When trigonal Ge2NbSiC2Sn2 in P3m1 (2 + 2 superlattice) is calculated with PBEsol, the density is 5.845 g/cm3, the average nearest-neighbor distance is 2.150 angstrom, the unit-cell edge length a is 3.617 angstrom, the unit-cell edge length c is 26.46 angstrom, the average nearest-neighbor distance for silicon atoms is 1.877 angstrom and the average nearest-neighbor distance for niobium atoms is 2.066 angstrom.
Measurements on SrCo2P2 (I4/mmm) find a = 3.794, c = 11.612 Å (uncollapsed tetragonal ThCr2Si2-type, 300 K, single crystal XRD). We ran PBE on ThCr2Si2-type SrCo2P2 and found that its density is 5.339 g/cm3, its average nearest-neighbor distance is 2.411 angstrom, its unit-cell edge length a is 3.789 angstrom, its unit-cell edge length c is 11.59 angstrom and its average distance d_avg from P to the 4 nearest atoms is 2.213 angstrom.